When In4Al2P3Sb2As (Cm, no. 8) is calculated with PET-OMAD-S (machine-learned potential), the bulk modulus B0 is 58 GPa.

We ran HSE06@PBE on MgZn2O3 (P63mc) (+3% biaxial strain in the (10-10) plane) and found that its calculated smallest direct gap is 2.840 eV. Experiment gives MgZn2O3 (alloy, P63mc) a band gap of 3.99 eV (film, optical transmission).

We ran vdW-DF on ordered Mg0.75Cd0.125Zn0.125O (C2/m, no. 12) (+0.75% uniaxial strain parallel to [100]) and found that its directional harmonic mean hole mass ⟨1/mh*⟩⁻¹ is 1.126 m₀, its strain energy per atom is 0.509 meV per atom and its tension-positive uniaxial stress is 2.000 GPa.

We ran rSCAN on C49 TiSi2 (Cmcm) (remark: doubtful: it includes the strain energy of another functional's geometry) and found that its relative energy E_rel (reference: Fddd structure) is -14.79 meV per atom.

When ordered Sn0.5Si0.25Ge0.25O2 (Immm, no. 71) (biaxially strained by -1.5% in the (001) plane) is calculated with rigid-ion Morse (force field), the strain energy per atom is 10.21 meV per atom and the ⟨σ∥⟩ (tension positive) is -10.86 GPa.

We ran DFT (PBE) on ordered Ge0.875Sn0.125 (P3m1, no. 156) (biaxially strained by -1.5% in the (0001) plane) (remark: without LO-TO splitting) and found that its top zone-centre optical mode is 276 cm-1. Measurements on Ge0.875Sn0.125 (alloy, diamond cubic, biaxially strained, Fd-3m) find a highest zone-centre phonon of 295 cm⁻¹ (film, 125 K, Raman spectroscopy).

We ran DFT (PBEsol) on CuBiOTe (P4/nmm, no. 129) (under biaxial strain of +1% in the (001) plane, other dimensions fixed) (remark: doubtful) and found that its DOS within ~0.2 eV of EF is 0.119 states/eV per atom.

We ran MACE-MPA-0 (machine-learned potential) on YZr2Ni3Al3 (Imm2, no. 44) and found that its atomic volume is 16.7 Å3/atom.

We ran PET-OMat-S (machine-learned potential) on SiPN3 (Amm2, no. 38) (remark: doubtful: the cell is unstable against strain in DFT) and found that its VRH shear modulus G is 109.1 GPa, its E_Hill is 280.6 GPa, its Poisson's ratio from the Hill-averaged bulk and shear moduli is 0.286, its longitudinal sound velocity vl (polycrystalline) is 10.93 km/s, its shear sound speed (polycrystalline) is 5.987 km/s and its ΘD (elastic) is 892.9 K.

When WSTe (R3m, no. 160) (under biaxial strain of +1% in the (0001) plane, other dimensions fixed) is calculated with PBE+D3(BJ), the minimum optical phonon frequency ω_min at the Γ point (imaginary modes negative) is 152.2 cm-1, the average high-frequency dielectric constant is 14.88 and the long-wavelength refractive index n∞ averaged over polarisation directions is 3.857.

We ran GW (G₀W₀@LDA) on BaTiO3 (Amm2, no. 38) (at 9 GPa) and found that its calculated energy band gap is 3.56 eV. When BaTiO3 (tetragonal, P4mm) at ambient pressure is measured, the band gap is 3.2 eV (approximate).

We ran BLYP on InGaScAlO6 (Cm, no. 8) and found that its atomic volume is 12.6 Å3/atom.

When CaPd2P2 (I4/mmm) is calculated with rVV10, the atomic volume is 17.4 Å3/atom.

When Pt3TeSe5 (P31m) is calculated with r2SCAN+rVV10, the DOS within ~0.2 eV of EF is 0.243 states/eV per atom.

We ran vdW-DF on wurtzite CuH (remark: without LO-TO splitting) and found that its top zone-centre optical mode is 1073 cm-1.

We ran HSE06@PBE on BaAl2HfO6 (P4/mmm, no. 123) (using the SrAl2HfO6 cell parameters) and found that its calculated smallest direct gap is 4.448 eV.

When TiNbW2Co8 (P3m1, no. 156) is calculated with PET-OMat-S (machine-learned potential), the atomic volume is 12.2 Å3/atom.

When Pd3Rh (Pm-3m) is calculated with DFT (PBE), the atomic volume is 15.0 Å3/atom.

When CoSi (P6_3/mmc, no. 194) is calculated with SevenNet-l3i5 (machine-learned potential), the relative energy E_rel (reference: P213 structure) is 298.4 meV per atom.

When AgCuCoSn (F-43m, no. 216) (at 7.5 GPa) is calculated with r2SCAN meta-GGA, the DOS within ~0.2 eV of EF is 0.286 states/eV per atom, the Fermi velocity averaged over the Fermi surface is 7.754 10⁵ m/s and the spin polarization around the Fermi energy is -12.65 %.

When NaCu2 (Fd-3m, no. 227) is calculated with DFT-LDA, the ΔEf is 0.13 eV per atom.

We ran DFT (PBEsol) on GaAlInP3 (P3m1, no. 156) and found that its bulk modulus B0 is 78 GPa.

When anatase-type ZrO2 (I41/amd) (-1% biaxial strain in the (110) plane) is calculated with DFT (PBEsol), the unit cell dimension a is 4.007 Å, the c-axis lattice parameter is 10.55 Å, the ρ is 4.831 g/cm³, the average distance from each atom to its closest neighbor is 2.065 Å, the minimum first-shell coordination distance d_min of O is 2.065 Å and the maximum first-shell bond length around oxygen is 2.137 Å. Experimentally, unstrained ZrO2 (monoclinic, P21/c) has a density of 5.83 g/cm³.

We ran HSE06@PBE on a sheet of NbWReS6 (+0.5% in-plane uniaxial strain perpendicular to the shortest lattice vector) (remark: doubtful: the step to a band edge, which was taken from another method's bands, may not hold here) and found that its calculated energy band gap is 1.85 eV.